First-principles data

Task: estimate the r²SCAN result for tungsten monophosphide (WP) (P63/mmc).
Answer: formation energy -0.35 eV atom⁻¹

Task: estimate the r²SCAN result for AgInTi (F-43m).
Answer: formation energy 0.07 eV atom⁻¹

Q: What does r2SCAN+U give for metaboric acid (HBO2) (R-3m)?
A: The formation energy is -1.37 eV atom⁻¹.
In the lab, HBO2 (phase not stated) shows a formation enthalpy of -794.25 kJ/mol (298.15 K).

Task: estimate the r2SCAN+rVV10 result for BiSbSeTe2 (R3m).
Answer: bulk modulus B_0 33 GPa

Q: What does G0W0@r2SCAN give for Ag3NaSe6Ti2 (Cm)?
A: The electron lifetime τ(E_c + 15 eV) from G_0W_0 is 0.47 fs.

Q: What does HSE give for KNaCaSiS4 (P21) (temperature: 300)?
A: The BTE-predicted c-direction phonon thermal conductivity κ_ph at 300 K in HSE06 is 0.66 W/(m K).

Task: estimate the r2SCAN+rVV10 result for Ba2BiCdO6 (R-3).
Answer: formation energy -1.91 eV atom⁻¹

Task: estimate the r²SCAN result for K2LiVO4 (Cmc21).
Answer: volume 15.5 A^3/atom
In experiments on K2LiVO4 (C2/m), the volume is 15.24 Å³/atom (diffraction).